Simulation summary

With PBEsol, we obtain for hcp Y (P63/mmc) a single-crystal elastic constant C33 of 85.4 GPa, a single-crystal elastic constant C44 of 26.0 GPa and a single-crystal elastic constant C66 of 26.3 GPa. As measured, it has a C33 of 76.9 GPa (295 K, measured values compiled by Hearmon), a C44 of 24.3 GPa (hcp, 300 K) and a C66 of 24.7 GPa.

With RPBE, we obtain for Ca4GdO(BO3)3 (Cm) a single-crystal elastic constant C33 of 141 GPa, a single-crystal elastic constant C44 of 29.8 GPa and a single-crystal elastic constant C66 of 46.2 GPa.

Calculations on perovskite barium stannate with vdW-DF2 yield a single-crystal elastic constant C33 of 218 GPa, a single-crystal elastic constant C44 of 85.6 GPa and a single-crystal elastic constant C66 of 85.6 GPa.

With vdW-DF3-opt2, we obtain for cubic magnesium germanide a single-crystal elastic constant C33 of 112 GPa, a single-crystal elastic constant C44 of 43.8 GPa and a single-crystal elastic constant C66 of 43.8 GPa. Measurements on it find a C44 of 46.5 GPa (sound velocities).

With r2SCAN, we obtain for cubic KTaO3 (potassium tantalate) (Pm-3m, No. 221) a single-crystal elastic constant C33 of 468 GPa.

Calculations on Bi2ZnB2O7 (Pba2) with HSEsol yield a single-crystal elastic constant C33 of 188 GPa, a single-crystal elastic constant C44 of 61.9 GPa and a single-crystal elastic constant C66 of 51.2 GPa.

With optB88-vdW, we obtain for wurtzite BeO (P63mc) a single-crystal elastic constant C33 of 481 GPa, a single-crystal elastic constant C44 of 140 GPa and a single-crystal elastic constant C66 of 161 GPa. Experiment gives it a C33 of 491.6 GPa (single crystal, 300 K), a C44 of 153 GPa (bromellite) and a C66 of 152 GPa (single crystal).

With r²SCAN+D3, we obtain for rutile GeO2 (P42/mnm) a single-crystal elastic constant C33 of 593 GPa, a single-crystal elastic constant C44 of 161 GPa and a single-crystal elastic constant C66 of 268 GPa. When it is measured, the C33 is 599.4 GPa (rutile structure, 298 K), the C44 is 161.5 GPa (single crystal, ultrasonics) and the C66 is 258.4 GPa (rutile structure, 298 K).

Calculations on LiGaO2 (Pna21) with HSE06+D3 yield a single-crystal elastic constant C33 of 168 GPa, a single-crystal elastic constant C44 of 54.8 GPa and a single-crystal elastic constant C66 of 54.6 GPa.

Calculations on cubic rubidium borohydride (F-43m, No. 216) with RPBE yield a single-crystal elastic constant C33 of 17.5 GPa, a single-crystal elastic constant C44 of 4.9 GPa and a single-crystal elastic constant C66 of 4.9 GPa.

Calculations on hexagonal tantalum diboride with PBEsol yield a single-crystal elastic constant C33 of 478 GPa, a single-crystal elastic constant C44 of 227 GPa and a single-crystal elastic constant C66 of 240 GPa.

Calculations on AlB2-type zirconium diboride (P6/mmm, No. 191) with B3LYP yield a single-crystal elastic constant C33 of 435 GPa, a single-crystal elastic constant C44 of 244 GPa and a single-crystal elastic constant C66 of 252 GPa. As measured, ZrB2 (P6/mmm) has a C33 of 436 GPa (single crystal, 300 K, rectangular parallelepiped resonance), a C44 of 247.5 GPa (single crystal, 300 K) and a C66 of 255.4 GPa (single crystal, 300 K, rectangular parallelepiped resonance).